First-principles data

According to DFT-r2SCAN, Lu(CH3ON)2(HCO2)3 in C2 has an electron density of states mass of 14 m_e, an effective density of conduction states at 300 K of 1.3e+21 per cm³, a distance to the next conduction band of 0.11 eV, a hole mass of 4.0 m_e, a hole density of states mass of 4.3 m_e and an effective density of valence states at 300 K of 2.3e+20 per cm³.

At the DFT-r2SCAN level, Ru7Ti4Sb6 in #229 shows a states at the Fermi level per eV per atom of its element (Ti 3d) of 0.63, a states at the Fermi level per eV per atom of its element (Ru 4d) of 1.02, a states at the Fermi level per eV per atom of its element (Sb 5s) of 0.008 and a states at the Fermi level per eV per atom of its element (Sb 5p) of 0.071.

According to DFT-r2SCAN, Bi2Sn9Ba3 in #71 has an interband ε2 (3 eV) of 14 and an interband ε2 (5 eV) of 4.6.

According to DFT-r2SCAN, MoCu3La4O12 in #11 has a distance to the next valence band of its spin of 0.06 eV.

At the r2SCAN+rVV10 level, CuC10N3H9Cl2 in #5 shows a volume of 10.7 Å³/atom. Experiment gives it a volume of 11.39 Å³/atom (293 K, diffraction).

At the DFT-r2SCAN level, AlLaSi in #109 shows an electrons per atom (filled shells, Si 3p) of 3.0 and a band centre from the Fermi level (filled shells, Si 3p) of -3.04 eV.

At the DFT-r2SCAN level, CaGa2As2 in P63/mmc shows an electron density of states mass of 0.52 m_e, an effective density of conduction states at 300 K of 9.4e+18 per cm³, a distance to the next conduction band of 0.16 eV, a hole mass of 0.13 m_e, a hole density of states mass of 0.19 m_e and an effective density of valence states at 300 K of 2e+18 per cm³.

At the DFT-r2SCAN level, Cu5Ca2Si3 in #72 shows a field gradient Vzz (Ca) of 1.08 ×10²¹ V/m², a field gradient's asymmetry (Ca) of 0.41, a quadrupole coupling size (Ca) of 1.07 MHz and a highest NQR line (Ca) of 0.225 MHz.

According to r2SCAN+rVV10 shifted to the HSE06 gap, Sn2USe4 in #55 has a calculated onset above band gap of 0.20 eV, an onset of direct absorption at 10 per μm of 2.57 eV, a direct absorption at 589 nm of 2.9 per μm and an efficiency of an ideal solar cell 0.5 μm thick by direct absorption of 23.7 %.

According to r2SCAN+rVV10, CrSAt in #59 has a hole mass (along a) of 0.27 m_e, a hole mass (along c) of 1.1 m_e and a hole mass (along b) of 3.1 m_e.

According to DFT-r2SCAN, CuMg8 in #139 has an electrons outside the atoms per formula unit of 0.10.

At the DFT-r2SCAN level, BiAlMg6 in #38 shows a permittivity at 633 nm (ε1) of -29 and a permittivity at 633 nm (ε2) of 27.

According to DFT-r2SCAN, MnMo4V5 in #123 has a bulk modulus of 188 GPa.

According to r2SCAN+rVV10, C12H12N10O10S2Zn in #2 has an electrons per atom (filled shells, Zn 3d) of 10, a band centre from the valence band top (filled shells, Zn 3d) of -4.38 eV, an electrons per atom (filled shells, C 2p) of 2.7, a band centre from the valence band top (filled shells, C 2p) of -5.10 eV, an electrons per atom (filled shells, O 2p) of 4.6 and a band centre from the valence band top (filled shells, O 2p) of -3.69 eV.

At the DFT-r2SCAN level, SnGa2La in #123 shows a reflectance (450 nm) of 67 %, a reflectance (550 nm) of 74 %, a reflectance (633 nm) of 74 % and a reflectance (650 nm) of 73 %.

At the r2SCAN shifted to the HSE06 gap level, NpCdErO6 in #102 shows a refractive index at 589 nm (across c) of 2.23 and a refractive index at 589 nm (along c) of 2.30.

At the DFT-r2SCAN level, K4GeO4 in P-1 shows a shear modulus of 14.0 GPa, a Young's modulus of 37.6 GPa, a Poisson ratio of 0.35, a density of 2.95 g/cm³, a hydrostatic bulk modulus of 39.7 GPa and a universal anisotropy index of 2.7.

At the r2SCAN+rVV10 level, C12H8CuN8NiO4 in #15 shows a bulk modulus of 23 GPa.

At the r2SCAN+U level, FeInGaF6 in C2 shows a magnetisation of 0.32 T.

According to r2SCAN+U shifted to the HSE06 gap, ilmenite nickel titanium trioxide in #148 has a refractive index at long wavelengths of 2.24, an electronic permittivity of 5.04, a refractive index at 589 nm of 2.32, a birefringence at long wavelengths of 0.124, a birefringence at 589 nm of 0.137 and a Abbe number of 22.

According to DFT-r2SCAN, Pt2Ni5Fe in #139 has a states at Fermi level with spin-orbit coupling of 0.83 per eV per atom and a cohesive energy with spin-orbit coupling of 4.81 eV/atom.

According to DFT-r2SCAN, YAP (yttrium monoaluminate) has a distance to the next valence band of 0.00 eV.

According to DFT-HSE06, SrIrSiN in P4/nmm has a calculated band gap with spin-orbit coupling of 0.00 eV.

According to r2SCAN+U, Mn7SmO12 in #204 has a wavelength (dip in reflectance) of 620 nm and a reflectance (dip in reflectance) of 6 %.